Within DFT (PBEsol), the (001) surface of CoNi (space group Pmmn) (8.5 Å film) is found to have a near-Fermi-level density of states (DOS, window half-width ≈ 0.2 eV) of 1.301 states/eV per atom, a spin polarization near the Fermi level of -78.10 % and a largest single-site spin moment (m_max) of 1.949 μB.

Within PBE0@PBE, K2S3 (dipotassium trisulfide) (space group Cmc21, orthorhombic) is found to have a calculated smallest direct gap of 3.083 eV.

Within DFT (PBEsol), HfTiN (space group Pmn21, orthorhombic) is found to have a formation energy per atom of -1.4 eV/atom.

Within DFT (PBEsol), InGaO3 (0001) (space group R-3, rhombohedral) (slab thickness = 4.7 Å) is found to have a ⟨dNN⟩ of 1.993 Å, a z_max − z_min of the slab's atomic positions of 3.035 Å and a shortest interatomic distance d_min of 1.992 Å.

The neutral oxygen vacancy (V(O)) (site 1 of 2) in YSi2TaO8 (space group I-4m2, tetragonal) (36-atom supercell) was studied in DFT (r2SCAN), where its mean outward displacement of first-shell atoms from the defect site equals -0.213 Å and its maximum displacement of a host atom from its unrelaxed position equals 0.230 Å.

Within DFT (PBEsol), Al2CTe (space group R3m, rhombohedral) is found to have a bulk modulus B of 67 GPa.

Within DFT (PBEsol), the (010) surface of Pd2GeSi (space group Pmc21) (12.3 Å film) is found to have a ⟨dNN⟩ of 2.437 Å, a z_max − z_min of the slab's atomic positions of 11.06 Å and a shortest interatomic distance d_min of 2.361 Å.

Within DFT (PBE), a neutral native scandium interstitial (Sc(i)) in ordered Sc0.25In0.75N (space group Pm-3m, cubic) (relative to the pure elements, supercell of 32 atoms) (remark: doubtful: it includes the strain energy of another functional's geometry) is found to have a formation enthalpy of 6.2 eV.

The neutral oxygen vacancy (V(O)) (site 6 of 8) in ordered Zr0.25Ti0.75O2 (space group Pm, monoclinic) (24-atom supercell) was studied in DFT (PBEsol), where its mean outward displacement of first-shell atoms from the defect site equals -0.117 Å and its maximum displacement of a host atom from its unrelaxed position equals 0.403 Å.

AlBAs2 (11-20) (space group R3m, rhombohedral) (slab thickness = 7.4 Å) was studied in PET-OMat-S (machine-learned potential), where its surface energy σ equals 0.6 J m-2.

Within DFT (PBE), InGaZnO4 (space group R3m) is found to have an average volume per atom of 12 A^3/atom.

Within PW91, rutile tin(IV) oxide (100) (slab thickness = 11.9 Å) is found to have a calculated smallest direct gap of 1.590 eV. As measured, bulk SnO2 (P42/mnm) has a band gap of 3.6 eV (bulk).

Within rev-vdW-DF2, a freestanding sheet of HfTaS2Te2 (space group P2/m, monoclinic) (1 monolayer) is found to have a formation energy per atom of -0.9 eV/atom.

Ca substituting for Ba in BaPtSi3 (space group I4mm) (1 in 5) was studied in PET-MAD-S 1.6 (machine-learned potential), where its substitution energy equals 0.0 eV.

Within DFT (PBEsol), C15 HfMo2 is found to have a unit-cell edge length a of 7.493 Å. In experiments on HfMo2 (Fd-3m), a = 7.55 Å (diffraction).

Within SCAN, the (010) surface of MoWSi4 (space group Cmmm) (11.7 Å film) is found to have a near-Fermi-level density of states (DOS, window half-width ≈ 0.2 eV) of 0.265 states/eV per atom.